First-principles data

Q: What does r²SCAN+U give for Fe4BaO7 [P-31c, no. 163]?
A: The E_form is -1.99 eV/atom.

Q: What does HSE06 give for Ca2PbF6 [P-6]?
A: The E_form is -3.45 eV/atom.

Q: What does r2SCAN give for Li2RuZn3 [P-3m1]?
A: The E_form is -0.17 eV/atom.

Experiment gives SnO (P4/nmm) a formation enthalpy of -285.8 kJ/mol, or -1.481 eV/atom (298 K, Barin thermochemical tables).
Task: estimate the r²SCAN+rVV10 result for SnO (tin(II) oxide) [Pmn2_1, no. 31].
Answer: E_form -1.33 eV/atom

Q: What does r2SCAN give for Rb2OsNbO6 [R-3m]?
A: The E_form is -2.02 eV/atom.

Task: estimate the r2SCAN result for infinite-layer CuSrO2 [P4/mmm, no. 123].
Answer: E_form -1.93 eV/atom

Q: What does r2SCAN give for GaTlNa2S4 [I-4, no. 82]?
A: The E_form is -0.91 eV/atom.

Q: What does PBE give for SnLa [I4_1/amd, no. 141]?
A: The E_form is -0.79 eV/atom.